DFT results

formula; symmetry; case; method; cell volume per atom [Å^3/atom]; expt.
Sn2Ni2Cu3Ag; Pm; biaxial ε∥ = +1%, (001) plane; SevenNet-l3i5 (machine-learned potential); 14.8; -
Ru3TiO8; C2/m; -2% uniaxial deformation along [001]; DFT (LDA); 10.1; -
cubic ZrO2; -; -; MACE-MPA-0+D3(BJ) (machine-learned potential); 11.3; volume 11.34 Å³/atom (diffraction)
Mo3WTa3; R3m; -; PET-OMat-S (machine-learned potential); 16.8; -
Pt3Co3FeMn; P4mm; -; PET-OMat-S (machine-learned potential); 13.2; -
Na2Ti2Sb2O; I4/mmm; +2.4% biaxial strain in the (001) plane; MACE-MPA-0 (machine-learned potential); 20.9; unstrained Na2Ti2Sb2O (I4/mmm): volume 20.40 Å³/atom (diffraction)
LaBa2SbO6; R-3; biaxial ε∥ = +1%, (0001) plane; DFT (LDA); 15.7; -
ZrHf3O8; P-4m2; P = 12 GPa; DFT-PBE; 10.7; -
NbZrSrBaO6; F-43m; -; DFT-PBEsol; 13.8; -
ZrOS; P-4m2; -; MACE-MPA-0 (machine-learned potential); 19.2; ZrOS (P213): volume 15.40 Å³/atom (diffraction)
Nb3CN2; C2/m; +1.2% uniaxial strain along [001]; PET-MAD-S 1.6 (machine-learned potential); 11.1; -
SnCaO3; P4mm; -; DFT (r2SCAN); 13.2; SnCaO3 (Pm-3m): volume 10.97 Å³/atom (diffraction)
beta-Si3N4; -; biaxial ε∥ = -0.5%, (10-10) plane; GFN1-xTB (tight binding); 11.3; unstrained Si3N4 (P63/m): volume 10.39 Å³/atom (200 K, diffraction)
AlH3; R-3c; biaxial ε∥ = -0.75%, (10-10) plane; DFT-PBE; 8.4; unstrained AlH3 (Pnnm): volume 9.52 Å³/atom (293 K, diffraction)
NaCl-type SrTe; -; -; DFT-PBEsol; 35.9; -
Ti2Zr3Hf3O16; C2; -; SevenNet-l3i5 (machine-learned potential); 11.3; -
WCaBa2O6; I4/m; -; DFT (r2SCAN); 14.9; volume 14.81 Å³/atom (diffraction)
zinc-blende GaSb; -; +2% uniaxial deformation along [001]; DFT (r2SCAN); 28.9; -
Co2PtNi2; R3m; -; DFT-PBEsol; 11.6; -
AlTiC2; P4/mmm; -; PET-OMat-S (machine-learned potential); 10.0; -
HfSi2N4; Cc; -; DFT-PBEsol; 10.6; -
C36 Co2Ti; -; +2% uniaxial deformation along [0001]; MEAM (force field); 12.2; unstrained Co2Ti (Fd-3m): volume 12.55 Å³/atom (diffraction)
Cd2SnZnO4; Pmm2; -0.5% uniaxial strain along [001]; DFT (LDA); 15.0; -
AgSbAsI; Pmc2_1; -; DFT-PBE; 30.7; -
TiZrSe4; R-3m; -; DFT-PBEsol; 20.1; TiZrSe4 (P2/m): volume 23.13 Å³/atom (diffraction)
HfSe2; P4_2/nmc; -; DFT (LDA); 22.4; -
PbNa6O5; I4mm; -; DFT (r2SCAN); 13.7; volume 13.72 Å³/atom (diffraction)
In2GaAlAs4; Pm; +3% biaxial strain in the (100) plane; SevenNet-l3i5 (machine-learned potential); 27.7; -
Ga8Se7S; P3m1; biaxial ε∥ = +0.5%, (0001) plane; PBE+D3(BJ); 24.2; -
cubic TiSrO3; -; biaxial ε∥ = -1.5%, (111) plane; DFT-PBEsol; 11.6; unstrained TiSrO3 (Pm-3m): volume 11.91 Å³/atom (diffraction)
Co8PN; P-42m; -; PET-OMat-S (machine-learned potential); 11.7; -
SiO2; P6222; at 2 GPa; CHGNet 0.3.0 (machine-learned potential); 13.8; SiO2 (P6222) at ambient pressure: volume 13.23 Å³/atom (diffraction)